Computed values

compound & space group & functional & remark & volume [Å³/atom] & expt. \\
\hline
H$_{3}$Se$_{2}$ & #1 & HSE06+D3(BJ) & - & 16.6 & - \\
FeAl & Pm-3m & DFT (r2SCAN) & doubtful: the cell's symmetry or starting geometry may have kept it from a lower structure & 12.6 & volume 12.32 Å³/atom (diffraction) \\
Sr2AgSn & P21/m & DFT-PBEsol & - & 32.2 & - \\
ReMoPSb3 & Cm & MACE-MPA-0 (machine-learned potential) & - & 19.3 & - \\
Hf$_{6}$VCrMn$_{8}$ & #139 & DFT (r2SCAN) & doubtful & 16.1 & - \\
TiPt8 & I4/mmm & DFT-PBEsol & - & 14.9 & volume 14.96 Å³/atom (diffraction) \\
Sb$_{2}$STe$_{2}$ & #8 & MACE-MPA-0+D3(BJ) (machine-learned potential) & - & 28.8 & - \\
W$_{3}$VS$_{6}$Te$_{2}$ & #44 & r2SCAN+D3(BJ) & - & 19.6 & - \\